DFT-PBE run on Y3Co2Si3 (space group No. 63) finished: cell volume per atom = 18.2 Å³ per atom
DFT-PBE run on TaVO5 (space group No. 31), (100) in-plane biaxial strain of +3% finished: cell volume per atom = 13.8 Å³ per atom [experimental value: unstrained TaVO5 (Pnma): volume 16.19 Å³/atom (diffraction)]
PET-MAD-S 1.6 (machine-learned potential) run on gallium phosphide finished: cell volume per atom = 20.2 Å³ per atom [experimental value: volume 20.24 Å³/atom (diffraction)]
r²SCAN+rVV10 run on cadmium chloride (space group No. 166) finished: cell volume per atom = 24.7 Å³ per atom [experimental value: volume 24.94 Å³/atom (diffraction)]
rev-vdW-DF2 run on InGaBiCl (space group P3m1) finished: cell volume per atom = 30.0 Å³ per atom
DFT-PBEsol run on hexagonal InGaO3, (0001) in-plane biaxial strain of -1% finished: cell volume per atom = 11.5 Å³ per atom [experimental value: unstrained InGaO3 (P63/mmc): volume 11.42 Å³/atom (diffraction)]
PBE+U run on NaCoTaO4 (space group No. 95) finished: cell volume per atom = 12.4 Å³ per atom
DFT-PBE run on ordered Zr0.2Ti0.8N (space group No. 87), uniaxial strain ε = +1.2% along [100] finished: cell volume per atom = 10.2 Å³ per atom
AM05 run on silica (space group No. 15), (010) in-plane biaxial strain of -0.8% finished: cell volume per atom = 15.5 Å³ per atom [experimental value: unstrained SiO2 (C2/c): volume 17.22 Å³/atom (diffraction)]
PET-OMat-S (machine-learned potential) run on chalcopyrite silver gallium selenide finished: cell volume per atom = 25.8 Å³ per atom [experimental value: volume 24.42 Å³/atom (diffraction)]
PET-OMat-S (machine-learned potential) run on Cr5Te8 (space group No. 164) finished: cell volume per atom = 25.2 Å³ per atom
PET-OMAD-S (machine-learned potential) run on ordered Sn0.1Si0.4Ge0.5 (space group No. 8), uniaxial strain ε = +2.4% along [001] finished: cell volume per atom = 22.8 Å³ per atom
DFT-PBE run on HfNb2C3 (space group No. 12) finished: cell volume per atom = 11.6 Å³ per atom
DFT-PBEsol run on GeSiO4 (space group Cmmm), +1% uniaxial strain along [010] finished: cell volume per atom = 8.7 Å³ per atom
DFT-r2SCAN run on BaSnZr2O6 (space group No. 25), (001) in-plane biaxial strain of +0.5% finished: cell volume per atom = 14.8 Å³ per atom
MACE-MPA-0+D3(BJ) (machine-learned potential) run on Cs3AgO (space group No. 194), (10-10) in-plane biaxial strain of -2% finished: cell volume per atom = 36.6 Å³ per atom
RPBE run on rock-salt YN (space group Fm-3m), -0.8% uniaxial strain along [110] finished: cell volume per atom = 15.0 Å³ per atom [experimental value: unstrained YN (Fm-3m): volume 14.50 Å³/atom (diffraction)]
MACE-MPA-0 (machine-learned potential) run on Pd3Ni5Si8 (space group Pm), -1.5% biaxial strain in the (010) plane finished: cell volume per atom = 13.1 Å³ per atom
PBE+D3(BJ) run on Rb4SrSe2F2 (space group No. 123) finished: cell volume per atom = 41.2 Å³ per atom
SevenNet-l3i5 (machine-learned potential) run on RhCoAl2 (space group No. 123) finished: cell volume per atom = 12.7 Å³ per atom
DFT-PBEsol run on PtNiSi2 (space group No. 31) finished: cell volume per atom = 13.5 Å³ per atom
SevenNet-0 (machine-learned potential) run on MnFeNi6 (space group P4/mmm), +0.75% biaxial strain in the (001) plane finished: cell volume per atom = 11.2 Å³ per atom
DFT-r2SCAN run on rock-salt tin telluride finished: cell volume per atom = 32.3 Å³ per atom [experimental value: volume 31.55 Å³/atom (diffraction)]
DFT (LDA) run on RuPdZnPb (space group P4mm) finished: cell volume per atom = 15.7 Å³ per atom
DFT-PBEsol run on WTiN2 (space group No. 156) finished: cell volume per atom = 9.8 Å³ per atom
DFT-r2SCAN run on Ge4SeTe3 (space group C2/m), at 2 GPa finished: cell volume per atom = 24.6 Å³ per atom
DFT-PBEsol run on Fe2PdPt3Ni2 (space group No. 47) finished: cell volume per atom = 13.2 Å³ per atom
MACE-MPA-0 (machine-learned potential) run on Sr2HfSnO6 (space group No. 225), P = 2 GPa finished: cell volume per atom = 13.8 Å³ per atom
RPBE run on C40 tantalum disilicide finished: cell volume per atom = 14.9 Å³ per atom [experimental value: volume 14.47 Å³/atom (diffraction)]
PET-OMat-S (machine-learned potential) run on ordered In0.625Al0.375N (space group No. 12), C2/m-ordered, unlike-pair fraction 58% finished: cell volume per atom = 12.1 Å³ per atom
LAK run on rutile-type tungsten dioxide finished: cell volume per atom = 11.4 Å³ per atom [experimental value: WO2 (P21/c): volume 11.09 Å³/atom (diffraction)]
DFT-PBEsol run on Pb4SnS2Te3 (space group No. 12), (001) in-plane biaxial strain of +1% finished: cell volume per atom = 30.3 Å³ per atom